When a (0 0 1)-oriented surface of scheelite-type NaO4I in I41/a, tetragonal (d_slab = 11.7 Å) is calculated with PBE0@PBE, the calculated energy gap is 5.07 eV.
When the Pb(Sc) defect in Sc2O3 (scandium oxide) in R-3c, rhombohedral (x_Pb = 6.25%) is calculated with DFT-LDA, the total spin magnetic moment of the cell is 1 μ_B and the largest atomic spin magnetic moment is 0.361 μ_B.
When KLuF4 in R-3m is calculated with HSE06@PBE, the calculated minimum direct band gap is 9.599 eV.
We ran GGA-PBEsol on ordered Sc0.25Ga0.75N in Pm-3m, cubic and found that its calculated energy gap is 0.00 eV.
When NaAgTiWO6 in R3 is calculated with GGA-PBEsol (remark: doubtful), the electron effective mass is 0.90 m₀.
When a (1 0 0)-oriented surface of Ni3Fe in Pmmn, orthorhombic (d_slab = 6.0 Å) is calculated with GGA-PBEsol, the workfunction is 5.15 eV.
When bulk MgO (rocksalt, Fm-3m) is measured, the band gap is 7.5 eV (approximate value). We ran revPBE on a (1 1 0)-oriented surface of periclase (magnesium oxide) (d_slab = 8.9 Å) and found that its calculated energy gap is 2.17 eV.
When NbWHf2O8 in Pm, monoclinic is calculated with r2SCAN+rVV10 (remark: doubtful: it includes the strain energy of another functional's geometry), the formation energy is -3.06 eV per atom.
When the Se(Sb) defect (site 5 of 6) in ordered In0.5Ga0.5Sb in P3m1, trigonal (1 in every 18 substituted) is calculated with DFT-LDA (remark: doubtful), the substitution energy E_sub is -0.49 eV.
When a neutral Ga-on-Sc antisite (site 1 of 2) in Y3Sc2GaN6 in P3m1 (36-atom cell, from the pure elements) is calculated with DFT-LDA (remark: doubtful: it includes the strain energy of another functional's geometry), the E_form is 4.62 eV.
We ran MACE-MPA-0 (machine-learned potential) on TiWSi4 in F222, orthorhombic (remark: without LO-TO splitting) and found that its highest optical phonon frequency at Γ is 391 cm⁻¹.
When the neutral V(O) defect (site 2 of 3) in ordered Cd0.6Zn0.4O in R-3m, rhombohedral (30-atom supercell) is calculated with GGA-PBEsol, the mean radial shift ⟨Δr⟩ of the defect's first neighbours (negative if inward) is -0.006 Å and the maximum atomic displacement in the host lattice is 0.122 Å.
When a (100) film of IrCo2Ni (about 10 Å thick ({100} on the underlying tetragonal axes), with Pt for the outermost Co) is calculated with RPBE, the N(E) within ~0.2 eV of EF is 1.316 states/eV per atom, the spin polarization near EF is -36.14 % and the largest atomic spin magnetic moment is 1.857 μ_B.
We ran PBE+D3(BJ) on a sheet of PtS2 in P-3m1 (1 layer) (remark: doubtful) and found that its hole conductivity effective mass (directional harmonic mean) is 1.825 m₀.
When a 2D slab of ordered BiBr0.5I2.5 in Cm, monoclinic (1 layer thick) is calculated with r2SCAN+rVV10 (remark: doubtful), the ionisation energy is 6.84 eV.
We ran DFT-LDA on a (1 1 1)-oriented surface of L12 Ni3Pd (d_slab = 8.4 Å) and found that its calculated energy gap is 0.00 eV.
When Si2Ge5C in P-42m, tetragonal is calculated with PET-OMat-S (machine-learned potential), the formation energy is 0.29 eV per atom.
When a (0 0 1)-oriented surface of lautite (CuAsS) in Pnma, orthorhombic (d_slab = 8.2 Å) is calculated with PET-OMAD-S (machine-learned potential), the surface formation energy is 1.04 J m-2.
We ran GGA-PBE on a neutral Na vacancy in NaAlSi in Cmme (under -1% of biaxial strain in the (110) plane, 24-atom cell) and found that its mean radial shift ⟨Δr⟩ of the defect's first neighbours (negative if inward) is -0.052 Å and its maximum atomic displacement in the host lattice is 0.131 Å.
When InPb (alloy, Fm-3m) is measured, the formation enthalpy is 2.594 kJ/mol (315 K, liquid tin solution calorimetry). When InPb in R-3m, rhombohedral is calculated with PET-MAD-S 1.6 (machine-learned potential), the formation energy is 0.01 eV per atom.
When rock-salt PbSe in Fm-3m is calculated with GGA-PBEsol, the highest zone-center phonon frequency of the computed cell is 89.65 cm⁻¹.
We ran GGA-PBEsol on the (11-20) surface of HgZn2Te3 in P3m1 (6.6 Å film) and found that its ionisation energy is 5.13 eV.
We ran TPSS on the F(O) defect in ZnCr2O4 (zinc chromite) in I41/amd, tetragonal (1 in every 16 substituted) (remark: doubtful: the moment doesn't fit the electron count, so bands are partly filled on this k-mesh) and found that its total spin magnetic moment of the cell is 0.890 μ_B and its largest atomic spin magnetic moment is 3.075 μ_B.
We ran GGA-PBE on the (100) surface of TiPdSi2 in Pmn21 (5.9 Å film) and found that its workfunction is 4.69 eV.